Simulation summary

Within r²SCAN+rVV10, tetragonal PbBr2 in P4_2/mnm is found to have an average volume per atom of 37.8 Å³/atom. Measurements on PbBr2 (Pnma) find a volume of 30.34 Å³/atom (diffraction). orthorhombic NaYCu2O4 in Cmmm was studied in HSE06, where its calculated direct band gap equals 3.06 eV. Within PBE, tetragonal Ti2Co in I4/mcm (no spin) is found to have a formation enthalpy of -0.27 eV/atom. Within PBEsol, HfIrGe in P-62m is found to have a calculated band gap Eg of 0.00 eV. Experimentally, HfIrGe (Pnma) has a band gap of 0 eV (a metal, no gap). Within r²SCAN+D3, tetragonal Ba2IrH2 in I4/mmm is found to have a mass per unit volume of 6.17 g/cm³ and a DOS at the Fermi level of 0.34 per eV per atom. rutile VO2 in P42/mnm was studied in PBE, where its magnetic moment equals 0.33 Bohr magnetons per atom. Cs2MnO2 in I4/mmm was studied in r²SCAN+rVV10, where its energetic preference for ferromagnetism over the lowest-lying alternative ordering equals -72 meV per magnetic atom. Within r2SCAN, A15 V3Sb in Pm-3n is found to have a bulk modulus of 188 GPa. Ba3Hf3O6(BO3)2 in P-62m was studied in r2SCAN, where its formation enthalpy equals -3.41 eV/atom. Within r2SCAN, orthorhombic TiNi2Cu in Pmmn is found to have a mass per unit volume of 8.05 g/cm³, an energy relative to competing phases of 23 meV atom⁻¹, an energy of cohesion of 4.80 eV/atom and a DOS at the Fermi level of 0.51 per eV per atom. ScCrCoB6 in Pmma was studied in PBE, where its magnetic moment equals 0.00 Bohr magnetons per atom. monoclinic MnF3 in C2/c was studied in r²SCAN+rVV10, where its average volume per atom equals 12.1 Å³/atom. Experimentally, MnF3 (C2/c) has a volume of 12.55 Å³/atom (diffraction).